Compound & Symmetry & Case & Method & Result & expt. \\
\hline
ordered NaTa0.5Nb0.5O3 & R3 & - & LAK & mean electron mass 0.76 electron masses & - \\
α-alumina & R-3c & neutral O self-interstitial, O-rich case, periodic cell with 40 atoms & PBEsol & defect formation energy 3.58 eV & - \\
WVO4 & P2_1 & - & vdW-DF2 & density of states within about 0.4 eV of the Fermi level 0.469 states/eV per atom & - \\
3R-molybdenum disulfide & R3m & - & MACE-MPA-0+D3(BJ) (machine-learned potential) & volume 17.5 Å³ per atom & volume 17.73 Å³/atom (diffraction) \\